Computed values

Crystal	Space group	Case	observed	Functional	Remark	Result
K2VBr6	Fm-3m	no spin	-	PBEsol	-	a 10.14 angstrom; crystal density 3.873 g/cm³; mean distance to the closest neighbouring atom 2.711 angstrom
UCoAl	P-62m	+2.25% biaxial strain in the (0001) plane	-	rMS-RPBEl	-	density of states within about 0.2 eV of the Fermi energy 1.387 states/eV per atom; spin polarisation of the electronic states near the Fermi level 53.65 %; highest spin moment of any atom 1.362 μB
BaCaMnCoO5	I4/mmm	-1% uniaxial strain along [001]	-	PBEsol	-	density of states within about 0.4 eV of the Fermi energy 0.457 states/eV per atom; spin polarisation of the electronic states near the Fermi level -33.04 %; highest spin moment of any atom 3.007 μB
TiVO4	I-4m2	+0.75% biaxial strain in the (001) plane	-	r2SCAN	-	computed energy band gap 0.00 eV
VTa2Si2	P4/mbm	-	-	WC	-	density of states within about 0.2 eV of the Fermi energy 0.721 states/eV per atom
Ti3VC2P2	P-3m1	+2.4% uniaxial strain along [0001]	-	PBEsol	-	density of states within about 0.4 eV of the Fermi energy 0.437 states/eV per atom; strain energy 5.608 meV/atom; stress along the uniaxial loading direction (positive for tension) 6.251 GPa
Ga	R-3m	-2.25% biaxial strain in the (0001) plane	-	BEEF-vdW	doubtful	strain energy 6.847 meV/atom
ferroelectric orthorhombic ZrO2	-	+3% biaxial strain in the (010) plane	-	PBEsol	-	mean biaxial stress (tension positive) 9.617 GPa
BeZn3TeS3	Amm2	-	-	PBEsol	-	compression modulus 72 GPa
NbW2MoS8	P3m1	-2.4% uniaxial strain along [1-100]	-	GFN1-xTB (tight binding)	doubtful: it relaxed to a cell whose proportions differ from the given one's by over 8%	density of states within about 0.4 eV of the Fermi energy 0.267 states/eV per atom; strain energy 4.897 meV/atom; stress along the uniaxial loading direction (positive for tension) -4.017 GPa
CsKGe2H6	Pm	-	-	r2SCAN+rVV10	-	formation energy -0.19 eV per atom
Al3PtAu2	P4/mmm	-	-	PBEsol	-	volume 15.4 Å^3/atom
ZrIr2Pd	P4/mmm	-	-	OFR2	-	formation energy -0.72 eV per atom
α-GeTe	R3m	+1.5% shear strain between [1-100] and [11-20]	-	HSE06	-	mean distance to the closest neighbouring atom 2.806 angstrom; minimum distance from Ge to its nearest neighbors 2.806 angstrom; first-shell Ge bond distance (max.) 3.268 angstrom
Li2AgF3	P-3m1	at 1.5 GPa	-	r2SCAN	-	lowest photon energy hν with α ≥ 10 μm⁻¹ 4.319 eV; 589 nm reflectivity 7.233 %; real refractive index (589 nm) 1.736; imaginary part of the refractive index at 589 nm 0.000; real refractive index (193 nm) 1.611; imaginary part of the refractive index at 193 nm 0.677
RbK2Tl3I6	C2/m	-	-	HSE06	-	a 8.809 angstrom; unit-cell parameter b 15.24 angstrom; cell parameter along the c axis 8.810 angstrom; crystal density 4.581 g/cm³; mean distance to the closest neighbouring atom 3.550 angstrom; β (conventional cell) 109.5 °
Y6Ir4AgAu	I4/mmm	-	-	r2SCAN	-	volume 21.1 Å^3/atom
Cs4CrGeBr12	R-3m	-	-	HSE06	-	net magnetic moment μ 0.11 μB/atom
Na2UO4	Pbam	+1.5% shear strain between [010] and [100]	-	PBEsol	-	lowest zone-centre optic mode frequency (negative when imaginary) 55.67 cm^-1; ε_∞ (isotropic average) 3.833; long-wavelength index of refraction (isotropic average) 1.958
MoMnCl5	C2/c	-	-	PBEsol	-	formation energy -0.89 eV per atom
HfWS2Se2	P-3m1	-	-	r2SCAN+rVV10	-	single-crystal elastic constant C33 44.12 GPa; single-crystal elastic constant C44 15.66 GPa; Poisson's ratio (Hill) 0.192
TiPt2S5Se	P3m1	-1% biaxial strain in the (0001) plane	-	r2SCAN+D3(BJ)	-	perpendicular strain ε_⊥ along the (0001) normal 1.452 %
Ag5Pt4Ni	Pmmm	-	-	MACE-MPA-0 (machine-learned potential)	-	volume 16.2 Å^3/atom
B4P2BiSb	P3m1	-	-	PBEsol	-	density of states within about 0.2 eV of the Fermi energy 0.101 states/eV per atom
LiNbIrAl	P4/nmm	-	-	HSE06	-	computed energy band gap 0.00 eV
Co2Ni3Al3	Amm2	at 2.5 GPa	-	PBEsol	-	volume 11.1 Å^3/atom
C36H30N4	P-1	-	volume 10.29 Å³/atom (296 K, diffraction)	LDA	doubtful: the cell isn't fully relaxed	volume 8.9 Å^3/atom
V2ReS3Se3	Cm	-	-	r2SCAN+D3(BJ)	-	highest spin moment of any atom 0.713 μB; density of states within about 0.2 eV of the Fermi energy 0.112 states/eV per atom; spin polarisation of the electronic states near the Fermi level -75.47 %
La4ZnAg5	Amm2	-	-	HISS	-	volume 26.7 Å^3/atom
TaCo3	I4/mmm	-	-	r2SCAN	-	formation energy -0.01 eV per atom
WCo2Ni	P4/mmm	-	-	LDA	-	Fermi-surface average of v_F 2.396 10⁵ m/s
SbNO	I212121	-	-	HSE06	-	crystal density 4.088 g/cm³; mean distance to the closest neighbouring atom 1.919 angstrom; a 5.353 angstrom; unit-cell parameter b 5.830 angstrom; cell parameter along the c axis 7.900 angstrom; mean Sb-site bond distance (CN = 4) 1.920 angstrom